Q: What does TPSS give for TaW2Mo5 (#131)?
A: The formation energy is -0.07 eV/atom.

Task: estimate the SevenNet-l3i5+D3(BJ) (machine-learned potential) result for C16H10ZnN4O2 (#2) (uniaxially strained by -1.2% along [100]).
Answer: volume 9.3 Å³/atom

Q: What does r2SCAN meta-GGA give for RhCu4Al7 (#35) (under 16 GPa pressure)?
A: The volume is 12.7 Å³/atom.

Q: What does r2SCAN meta-GGA give for GeSiC2 (#25)?
A: The theoretical band gap is 0.00 eV.

Q: What does DFT (PBEsol) give for RuCoPbO6 (#149)?
A: The magnetic moment is 0.11 μB/atom.

In experiments on unstrained Ca2SnO4 (Pbam), the volume is 13.02 Å³/atom (diffraction).
Task: estimate the PET-MAD-S 1.6 (machine-learned potential) result for Ca2SnO4 (#55) (+1.5% equibiaxial strain in (010)).
Answer: volume 13.2 Å³/atom

Q: What does SevenNet-l3i5 (machine-learned potential) give for Rh2NiCuAl4 (#38) (under 20 GPa pressure)?
A: The volume is 11.9 Å³/atom.

Q: What does r2SCAN meta-GGA give for MnPt2Al (Cmmm) (remark: not the ground state)?
A: The volume is 14.6 Å³/atom.